Task: estimate the DFT-PBEsol result for ordered Cr3Sn0.5Si0.5 (Pm-3).
Answer: volume 12.3 Å³ per atom

Q: What does PET-OMat-S (machine-learned potential) give for HfPtSi (P21/m)?
A: The volume is 16.3 Å³ per atom.
In the lab, HfPtSi (Pnma) shows a volume of 15.91 Å³/atom (diffraction).

Q: What does DFT (LDA) give for Zn2SbPI2 (Pm)?
A: The volume is 28.5 Å³ per atom.

Task: estimate the DFT-r2SCAN result for Be3HgS4 (P-43m).
Answer: volume 17.0 Å³ per atom